compound	space group	case	experiment	functional	result
SrMgIn₂Zn₂	P3̄m1, No. 164	keeping the SrMgAg₂Zn₂ lattice	-	HSE03	electronic DOS in a window of about ±0.2 eV centered on the Fermi energy 0.315 states/eV per atom
rhombohedral potassium niobate	R3m, No. 160	(0001) plane strained biaxially by +1%	unstrained KNbO3 (P4mm): volume 12.98 Å³/atom (diffraction)	SevenNet-0+D3(BJ) (machine-learned potential)	atomic volume 13.5 Å^3/atom
YScF₆	Fm3̄m, No. 225	-	-	DFT (PBEsol)	lowest zone-centre optic mode frequency (negative when imaginary) 30.87 cm^-1; average ε∞ 2.101; static refractive index n(0) averaged over directions 1.450; optical birefringence (extraordinary minus ordinary) 0.000
CdZn₃Se₃Te	Pmm2, No. 25	-	-	r2SCAN-L	atomic volume 25.8 Å^3/atom